{"compound": "orthorhombic La₂Pb₂O₇", "space_group": "Imma, #74", "method": "r²SCAN", "net moment [μB per atom]": 0.00}
{"compound": "triclinic P₂O₂Cl₂F₂", "space_group": "P1̄, #2", "method": "r²SCAN+D4", "energy of formation [eV per atom]": -1.84}
{"compound": "trigonal Lu₂SbO₃Br₃", "space_group": "P3̄m1, #164", "method": "r²SCAN+D4", "density [g/cm³]": 6.84, "energy above competing phases [meV/atom]": 91}
{"compound": "monoclinic copper ferrite", "space_group": "Cm, #8", "expt.": "CuFe2O4 (phase not stated): saturation magnetisation 0.17 T (saturation)", "method": "r²SCAN", "largest atomic moment [μB]": 3.81, "magnetisation [T]": 0.16, "size of the spin polarisation at Fermi level [%]": 100, "lead of parallel spins over the best other order [meV per magnetic atom]": -161.9}
{"compound": "cubic Nd₄C₆H₃", "space_group": "I4̄3d, #220", "method": "r²SCAN+rVV10", "energy of formation [eV per atom]": -0.31}
{"compound": "hexagonal AlNaCs₂F₆", "space_group": "P6̄m2, #187", "expt.": "AlNaCs2F6 (R-3m): volume 16.46 Å³/atom (diffraction)", "method": "r²SCAN", "volume [Å³ per atom]": 17.4}
{"compound": "BaBe4O5", "space_group": "Pmn21", "method": "r²SCAN", "energy of formation [eV per atom]": -2.90}
{"compound": "KHgAs", "space_group": "P4/nmm", "expt.": "KHgAs (P63/mmc): band gap 0.14 eV (single crystal, thermal activation fit of resistivity)", "method": "r²SCAN", "calculated band gap [eV]": 0.00}
{"compound": "monoclinic sodium manganese silicate", "space_group": "Pc, #7", "method": "r²SCAN+U", "volume [Å³ per atom]": 13.1}
{"compound": "trigonal thallium selenite", "space_group": "P3̄m1, #164", "method": "r²SCAN+rVV10", "calculated least direct gap [eV]": 2.81}
{"compound": "tetragonal Sn₁₆ICl₈F₅₅", "space_group": "P4mm, #99", "method": "r²SCAN+rVV10", "density [g/cm³]": 4.10, "energy above competing phases [meV/atom]": 25, "cohesive energy [eV/atom]": 3.89}
{"compound": "CdCl2-type manganese(II) chloride", "method": "HSE", "calculated least direct gap [eV]": 5.10}
{"compound": "tetragonal Ga₂Ru₂La", "space_group": "I4/mmm, #139", "method": "r²SCAN", "net moment [μB per atom]": 0.00}
{"compound": "Ba2(CN2)Cl2", "space_group": "Cmce", "method": "GGA-PBE", "net moment [μB per atom]": 0.00}
{"compound": "orthorhombic V₂Li₅Si₂O₁₀", "space_group": "Pmm2, #25", "method": "r²SCAN+U", "net moment [μB per atom]": 0.00}
{"compound": "CaRu2P2", "space_group": "I4/mmm", "method": "GGA-PBEsol", "energy of formation [eV per atom]": -0.98}
{"compound": "VSBr", "space_group": "Pmmn", "method": "r²SCAN+rVV10", "energy of formation [eV per atom]": -1.15}
{"compound": "orthorhombic IrEuC₂", "space_group": "Amm2, #38", "method": "r²SCAN", "remark": "the magnetic order is undecided", "net moment [μB per atom]": 0.00}
{"compound": "orthorhombic CaBa₂As₂", "space_group": "Ibam, #72", "method": "GGA-PBE", "energy of formation [eV per atom]": -1.13}
{"compound": "tetragonal NiCaBN", "space_group": "P4/nmm, #129", "method": "GGA-PBE", "volume [Å³ per atom]": 11.9}
{"compound": "trigonal CrY₃O₄Se₂", "space_group": "P3̄m1, #164", "method": "r²SCAN+rVV10", "calculated band gap [eV]": 1.39}
{"compound": "triclinic CoCsO₂", "space_group": "P1̄, #2", "method": "r²SCAN+U", "energy of formation [eV per atom]": -1.35}
{"compound": "orthorhombic lithium tetrafluoroborate", "space_group": "Cmcm, #63", "method": "DD-r²SCANH", "excess of the least direct gap over the band gap by DD-r2SCANH [eV]": 0.05}
{"compound": "orthorhombic TiCu₄Te₄", "space_group": "Amm2, #38", "method": "r²SCAN", "density [g/cm³]": 6.29, "energy above competing phases [meV/atom]": 118, "cohesive energy [eV/atom]": 3.50, "states at Fermi level [per eV per atom]": 0.34}
{"compound": "hexagonal CoK₃O₃Br", "space_group": "P6₃/m, #176", "method": "r²SCAN+U", "remark": "the magnetic order is undecided", "largest atomic moment [μB]": 0.99, "magnetisation [T]": 0.07, "lead of parallel spins over the best other order [meV per magnetic atom]": 0.0}
{"compound": "monoclinic FeLiAs₂O₇", "space_group": "P2₁, #4", "method": "r²SCAN+U", "calculated band gap [eV]": 3.07}
{"compound": "triclinic W₃Se₂Br₁₂", "space_group": "P1̄, #2", "method": "r²SCAN+rVV10", "volume [Å³ per atom]": 28.2}
{"compound": "orthorhombic IrTeI", "space_group": "Pmmn, #59", "method": "HSE", "calculated band gap [eV]": 0.00}
{"compound": "monoclinic HgAgOI", "space_group": "P2₁/c, #14", "method": "r²SCAN+rVV10", "energy of formation [eV per atom]": -0.33}
{"compound": "hexagonal phosphorus pentafluoride", "space_group": "P6₃/mmc, #194", "method": "r²SCAN+D4", "density [g/cm³]": 2.70, "energy above competing phases [meV/atom]": -507}
{"compound": "hexagonal Sn₂Ga₂In₂Mn₆Mg", "space_group": "P6/mmm, #191", "system": "double counting: fixed, kelvin: 600", "method": "PBEsol+DMFT at 600 K with a fixed double counting, paramagnetic", "paramagnet's gap by DMFT [eV]": 0.0, "paramagnet's largest lasting local moment along one axis by DMFT [μB]": 3.1, "largest instantaneous local moment along one axis by DMFT [μB]": 3.37}
{"compound": "monoclinic CoCuF₆", "space_group": "P2₁/c, #14", "method": "r²SCAN+U", "energy of formation [eV per atom]": -1.90}